{"compound": "C10H18O4Sn2", "space_group": "#2", "system": "(011) surface, 2 H termination above H (out of H2C2O), C (out of H2C2), C (out of H2C), a half layer of H, SnH2, a half layer of H, H, 2 H (out of H2C), H2C (out of H2C2), HC2O (out of H2C2O), H and HO, from the bulk band edges", "method": "r2SCAN+rVV10", "electron affinity [eV]": 1.45}
{"compound": "GeH2K3NO3", "space_group": "#2", "system": "(011) surface, H termination above K, from the bulk band edges", "method": "hybrid DFT (HSE06)", "electron affinity [eV]": -0.44}
{"compound": "BeCdS2", "space_group": "#122", "system": "(001) surface, Be (out of CdBe) termination above 2 S, from the bulk band edges", "method": "DFT (r2SCAN)", "electron affinity [eV]": 3.33}
{"compound": "AgNiO8S2", "space_group": "#2", "system": "(001) surface, a half layer of Ag termination above O, from the bulk band edges", "method": "hybrid DFT (HSE06)", "electron affinity [eV]": 5.52}
{"compound": "Mn3NbO16P4", "space_group": "#1", "system": "(101) surface, O termination above O and O, from the bulk band edges", "method": "hybrid DFT (HSE06)", "electron affinity [eV]": 6.05}
{"compound": "Cd3BeTe4", "space_group": "P-43m", "system": "(210) surface, ending in Be (out of CdBe) over Te, half a plane of Cd and Te, from the bulk band edges", "method": "r2SCAN+rVV10", "electron affinity [eV]": 3.67}
{"compound": "CaNi4O8", "space_group": "#166", "system": "(01-12) surface, 2 O termination above CaNi2, from the bulk band edges", "method": "r2SCAN+U", "electron affinity [eV]": 4.56}
{"compound": "Ba4O6Zr", "space_group": "#167", "system": "(10-11) surface, Ba termination above O, from the bulk band edges", "method": "hybrid DFT (HSE06)", "electron affinity [eV]": 0.02}
{"compound": "γ-copper pyrovanadate", "system": "(010) surface, O termination above O and Cu2O, from the bulk band edges", "method": "hybrid DFT (HSE06)", "electron affinity [eV]": 4.78}
{"compound": "AsBeLi", "space_group": "#129", "system": "(100) surface, AsBeLi termination above AsBeLi, from the bulk band edges", "method": "hybrid DFT (HSE06)", "electron affinity [eV]": 3.02}
{"compound": "C2O6RbSm", "space_group": "#15", "system": "(110) surface, O termination above Rb, from the bulk band edges", "method": "hybrid DFT (HSE06)", "remark": "4f levels left out", "electron affinity [eV]": 1.54}
{"compound": "Na3YBr6", "space_group": "P21/c", "system": "(010) surface, ending in half a plane of Br over half a plane of Br, Na, Br, NaY, Br, Na, 2 Br, 2 Br and Na, from the bulk band edges", "method": "r2SCAN+rVV10", "electron affinity [eV]": 2.60}
{"compound": "rubidium hexafluorouranate(IV) (Rb2UF6)", "space_group": "#63", "system": "(010) surface, 2 F termination above 2 Rb, from the bulk band edges", "method": "hybrid DFT (HSE06)", "electron affinity [eV]": 1.80}
{"compound": "alpha-germanium selenide", "system": "(001) surface, Ge termination above Se, from the bulk band edges", "method": "hybrid DFT (HSE06)", "electron affinity [eV]": 3.49, "experiment": "GeSe (Pnma): electron affinity 4.27 eV (ionisation energy less the band gap)"}
{"compound": "Au2BaS2", "space_group": "#141", "system": "(001) surface, a half layer of Au termination above BaS2, from the bulk band edges", "method": "r2SCAN+rVV10", "electron affinity [eV]": 2.90}
{"compound": "Cr2CuNiO8", "space_group": "#12", "system": "(110) surface, O termination above Cr and 3 O, from the bulk band edges", "method": "hybrid DFT (HSE06)", "electron affinity [eV]": 6.99}
{"compound": "Gd3NbO7", "space_group": "Cmcm", "system": "(001) surface, ending in Gd2O3 over 2 O, from the bulk band edges", "method": "DFT (r2SCAN)", "electron affinity [eV]": 1.25}
{"compound": "AgMg2InSe4", "space_group": "I-42m", "system": "(101) surface, ending in half a plane of Ag over Se, from the bulk band edges", "method": "hybrid DFT (HSE06)", "electron affinity [eV]": 4.16}
{"compound": "TaNiGa", "space_group": "F-43m", "system": "(110) surface, ending in TaNiGa over TaNiGa, from the bulk band edges", "method": "DFT (r2SCAN)", "electron affinity [eV]": 4.30}
{"compound": "BaMg(CO3)2", "space_group": "R-3m", "system": "(10-14) surface, ending in O over 2 O, from the bulk band edges", "method": "DFT (r2SCAN)", "electron affinity [eV]": 1.41}
{"compound": "Aurivillius-phase barium bismuth tantalate", "space_group": "#139", "system": "(101) surface, a half layer of O termination above TaO, O and O, from the bulk band edges", "method": "hybrid DFT (HSE06)", "electron affinity [eV]": 3.39}
{"compound": "CaSr5Te6", "space_group": "#12", "system": "(10-1) surface, CaSr5Te6 termination above CaSr5Te6, from the bulk band edges", "method": "r2SCAN+rVV10", "electron affinity [eV]": 2.63}
{"compound": "Mg2Sn2AsP3", "space_group": "C2", "system": "(100) surface, ending in half a plane of AsP over MgSn, from the bulk band edges", "method": "r2SCAN+rVV10", "electron affinity [eV]": 4.00}
{"compound": "lanthanum(III) molybdate (La2Mo3O12)", "space_group": "#15", "system": "(010) surface, 2 O termination above 4 O, from the bulk band edges", "method": "hybrid DFT (HSE06)", "electron affinity [eV]": 3.74}